DFT results

Calculations on Co2NiRuSi8 (cobalt nickel ruthenium silicide) (Pmm2, #25) with DFT (PBE) yield a density of states within about 0.4 eV of the Fermi level of 0.370 states/eV per atom.

With PW91, we obtain for TaNb2C3 (tantalum niobium carbide) (Immm, #71) (-1% isotropic strain within the (001) plane) a density of states within about 0.2 eV of the Fermi level of 0.335 states/eV per atom, an energy relative to the unstrained cell of 4.492 meV/atom and a mean in-plane stress, positive in tension of -6.607 GPa.

Calculations on Fe3Ge2 (iron germanide) (P-6m2, #187) with DFT (PBEsol) yield a density of states within about 0.2 eV of the Fermi level of 0.773 states/eV per atom, a spin polarisation near the Fermi level of -23.99 %, a shear modulus (Hill average) of 77.55 GPa, a Young's modulus (Hill average) of 201.2 GPa, an elastic constant C11 of 279.7 GPa and an elastic constant C12 of 147.3 GPa.

With PBE+D3(BJ), we obtain for Ti5AlI2 (I4/mmm) (-1% uniaxial strain along [001]) a computed band gap of 0.0 eV.

Calculations on Zr2CoNiIn (Cmmm) (-1.5% biaxial strain in the (001) plane) with DFT (PBEsol) yield a lattice constant a of 9.918 Å, a lattice constant b of 10.01 Å, a lattice constant c of 3.297 Å, a density of 8.420 g/cm³, a mean distance to the nearest neighbour of 2.600 Å and a shortest distance from Zr to its first shell of neighbours of 2.576 Å.

Calculations on Rb2TaNbO6 (rubidium tantalum niobium oxide) (P4/mmm, #123) (+5.4% [110]/[001] shear strain) with HSE06@PBE yield a computed band gap of 3.3 eV.

With RPBE, we obtain for delta-NbN a volume of 11 Å³/atom. Experimentally, NbN (Fm-3m) has a volume of 10.47 Å³/atom (diffraction).

Calculations on LuIn2Ga (P4/mmm) with PW91 yield an elastic constant C13 of 46.39 GPa, an elastic constant C33 of 84.48 GPa, an elastic constant C44 of 27.00 GPa, a Poisson's ratio (Hill average) of 0.316, a longitudinal speed of sound in a polycrystal of 3.257 km/s and a transverse speed of sound in a polycrystal of 1.690 km/s.

Calculations on InNa3O2 (indium sodium oxide) (Pmmm, #47) with SevenNet-0 (machine-learned potential) yield a formation energy of -1.0 eV/atom.

Calculations on LaPd (Cmcm) (on the lattice of LaAu) with r2SCAN meta-GGA yield a mean distance to the nearest neighbour of 3.141 Å and a mean distance from the Pd site to its 9 nearest neighbours of 3.174 Å.

With r2SCAN meta-GGA, we obtain for Ag (Fm-3m) (+2% uniaxial strain along [001]) a density of states within about 0.2 eV of the Fermi level of 0.263 states/eV per atom and a mean Fermi velocity of 14.62 10⁵ m/s.

Calculations on Ge7Si (Cmm2, #35) (-1% isotropic strain within the (001) plane) with DFT (PBEsol) yield an energy relative to the unstrained cell of 2.439 meV/atom and a mean in-plane stress, positive in tension of -1.741 GPa.

Calculations on a 2D slab of Nb2S3Te with DFT (PBE) yield a computed band gap of 0.0 eV.

With PBE+D3(BJ), we obtain for CdO (cadmium oxide) (Fm-3m, #225) a density of states within about 0.4 eV of the Fermi level of 0.046 states/eV per atom.

With DFT (PBEsol), we obtain for AgTaP2 (silver tantalum phosphide) (R-3m, #166) a density of states within about 0.2 eV of the Fermi level of 0.342 states/eV per atom and a mean Fermi velocity of 4.047 10⁵ m/s.

With DFT (PBE), we obtain for TaTe4 (tantalum telluride) (P4/mcc, #124) (-2.4% isotropic strain within the (001) plane) (remark: doubtful) an energy relative to the unstrained cell of 11.01 meV/atom.

Calculations on Na2TaNbO6 (sodium tantalum niobium oxide) (P4/mmm, #123) with r2SCAN meta-GGA (remark: doubtful: it includes the strain energy of another functional's geometry) yield an energy relative to the P4mm structure of 3.14 meV/atom.

Calculations on MgHgZnTe3 (magnesium mercury zinc telluride) (P3m1, #156) with DFT (PBE) yield a computed smallest direct gap of 0.362 eV.

Calculations on intermetallic Fe2Co2PdNi3 (Pmm2, #25) (+1% isotropic strain within the (001) plane) with DFT (PBEsol) yield a lattice constant a of 3.595 Å, a lattice constant b of 3.604 Å, a lattice constant c of 6.962 Å, a density of 9.426 g/cm³, a mean distance to the nearest neighbour of 2.468 Å and a shortest distance from Pd to its first shell of neighbours of 2.540 Å.

With DFT (PBE), we obtain for AgNaHI (P4mm) (on the lattice of KNaHI) a computed band gap of 0.8 eV.

Calculations on CuZn4O5 (I-4m2) with SevenNet-0 (machine-learned potential) yield a lowest optical phonon at the zone centre (negative if imaginary) of 71.82 cm⁻¹.

Calculations on wurtzite GaP (P63mc) with r2SCAN meta-GGA yield a hole mass (harmonic mean over directions) of 0.283 m_e, a shear modulus (Hill average) of 57.93 GPa, a Young's modulus (Hill average) of 142.6 GPa, an elastic constant C11 of 173.0 GPa and an elastic constant C12 of 54.37 GPa. Experiment gives GaP (F-43m) a shear modulus of 55.3 GPa (isotropic average of measured elastic constants) and a Young's modulus of 142 GPa. Experiment gives GaP (sphalerite, F-43m) a hole mass of 0.67 m_e.

With DFT (PBE), we obtain for Ga3AsSb2 (P3m1) a lattice constant a of 4.292 Å, a lattice constant c of 10.50 Å, a density of 5.228 g/cm³ and a mean distance to the nearest neighbour of 2.588 Å.

With LAK, we obtain for MgB2SnO6 (R-3) a formation energy of -2.6 eV/atom.

Calculations on a 2D slab of SnGeS2 (uniaxially strained in-plane by +0.75%, normal to a shortest lattice vector) with HSE06@PBE yield an electron affinity of 3.6 eV.

Calculations on B4N3P (Cm, #8) with DFT (PBE) yield a volume of 7 Å³/atom.

Calculations on cubic perovskite CaHfO3 (Pm-3m, #221) (under an applied pressure of 1.5 GPa) with r2SCAN meta-GGA yield a computed band gap of 4.3 eV.

With DFT (PBEsol), we obtain for In3AlN4 (indium aluminum nitride) (Pm, #6) a bulk modulus of 149 GPa.

With DFT (PBE), we obtain for VSeTe (P-6m2, #187) a magnetic moment of 0.3 μB/atom.

With PET-OMat-S (machine-learned potential), we obtain for intermetallic RuCo3Ni (R3m, #160) a bulk modulus of 198 GPa.

With SevenNet-0 (machine-learned potential), we obtain for intermetallic Mn2FePd9 (P4/mmm, #123) a lowest optical phonon at the zone centre (negative if imaginary) of -37.75 cm⁻¹.

With GW (G0W0@PBE), we obtain for wurtzite GaAs (P6_3mc, #186) (-1.5% isotropic strain within the (0001) plane) a computed smallest direct gap of 1.258 eV. Experiment gives unstrained GaAs (F-43m) a band gap of 1.42 eV (300 K, bulk).